Simulation summary

According to GW (G0W0 from r2SCAN), wurtzite beryllium telluride (P6_3mc, No. 186) (+1.5% biaxial (11-20) strain at constant perpendicular cell length) has a calculated band gap Eg of 3.23 eV. Experiment gives unstrained BeTe (F-43m) a band gap of 2.8 eV (indirect).

At the PBEsol level, PbZnS2 (Pmn21) (at 1 GPa) shows a calculated band gap Eg of 0.16 eV.

According to HSE06, orthorhombic Ga3NAs2 (Pmm2, No. 25) has a calculated band gap Eg of 0.00 eV.

At the PBEsol level, rhombohedral lutetium orthoaluminate (R3c, No. 161) shows a calculated band gap Eg of 5.15 eV.

At the MN15-L level, Mn2SnNi9 (P-3m1) shows a calculated band gap Eg of 0.00 eV.

At the r2SCAN level, rhombohedral OsAlCl6 (R-3m, No. 166) (in the unit cell of OsTlCl6) shows a calculated band gap Eg of 0.19 eV.

According to r2SCAN+D3(BJ)-ATM, monoclinic Ir2SbAsSe2 (P2_1, No. 4) has a calculated band gap Eg of 1.25 eV.

According to MS2, orthorhombic ordered ZnS0.6Se0.2Te0.2 (Imm2, No. 44) has a calculated band gap Eg of 1.33 eV.

According to PBEsol+DMFT, cubic LiTaRuPb (F-43m, No. 216) has a calculated band gap Eg of 0.84 eV.

At the LDA level, orthorhombic TiAg (Pmma, No. 51) (ε_biax = -2.4% in the (010) plane) shows a calculated band gap Eg of 0.00 eV.

At the HSE06 level, monoclinic K2PbI4 (C2/m, No. 12) (in the unit cell of Rb2PbI4) shows a calculated band gap Eg of 3.12 eV.

According to HSE03, Hf3NbC4 (Pm-3m) has a calculated band gap Eg of 0.00 eV.

According to GLLB-SC, tetragonal bismuth oxyselenide (I4/mmm, No. 139) (ε_biax = +2% in the (100) plane) has a calculated band gap Eg of 1.37 eV.

According to r2SCAN, cubic SrPd4In (F-43m, No. 216) has a calculated band gap Eg of 0.00 eV.

At the HSE12s level, FeB-type HfSi (Pnma) (+1.5% biaxial strain in the (100) plane) shows a calculated band gap Eg of 0.00 eV.

According to DD-RSH-CAM, 8H-zinc(II) sulfide has a calculated band gap Eg of 4.07 eV. When it is measured, the band gap is 3.83 eV (8H).

At the WC level, orthorhombic NbMo (Cmmm, No. 65) shows a calculated band gap Eg of 0.00 eV.

According to HSE06, orthorhombic WRh2Cu (Fmmm, No. 69) has a calculated band gap Eg of 0.00 eV.

At the HSE06 level, monoclinic MgCu2SiSeTe3 (Cm, No. 8) (ε_biax = +2.25% in the (001) plane) shows a calculated band gap Eg of 1.55 eV.

At the LAK level, orthorhombic dicobalt nitride (Pnnm, No. 58) (under +3.6% shear between [010] and [100]) shows a calculated band gap Eg of 0.00 eV.

At the HSE06+D3(BJ) level, Ti4SnGeAs2Te4 (I-42m) (at 1.5 GPa) shows a calculated band gap Eg of 0.00 eV.

According to r2SCAN, orthorhombic Ag8In3Sn (Imm2, No. 44) has a calculated band gap Eg of 0.00 eV.

According to SOGGA, rhombohedral ScInSe2 (R-3m, No. 166) has a calculated band gap Eg of 0.00 eV.

At the optB88-vdW level, rock-salt hafnium(III) nitride (Fm-3m, No. 225) (uniaxially strained by -0.8% along [111]) shows a calculated band gap Eg of 0.00 eV. When unstrained HfN (Fm-3m) is measured, the band gap is 0 eV (a metal, no gap).

At the PBEsol level, K2Li2SeTe (P4mm) (-1.2% uniaxial strain along [110]) shows a calculated band gap Eg of 2.36 eV.

At the PBEsol level, orthorhombic Fr2LiTl3Cl6 (Amm2, No. 38) shows a calculated band gap Eg of 2.77 eV.

At the r2SCAN+D3(BJ) level, rhombohedral ordered InSe0.75S0.25 (R3m, No. 160) (1 GPa) shows a calculated band gap Eg of 0.91 eV.

At the HSE06 level, Mg3Zn2Se5 (R-3m) shows a calculated band gap Eg of 1.40 eV.

According to PBEsol+DMFT, cubic ordered Zr0.75Ti0.25O2 (P-43m, No. 215) has a calculated band gap Eg of 4.84 eV.

According to PBEsol, tetragonal tantalum monoarsenide (I4_1md, No. 109) (under +1.5% shear between [001] and [110]) has a calculated band gap Eg of 0.00 eV.

At the HSE06 level, tetragonal WIr2Cu (I4/mmm, No. 139) shows a calculated band gap Eg of 0.00 eV.

At the HSE06 level, Li2Ga2Se3Te (C2) shows a calculated band gap Eg of 2.95 eV.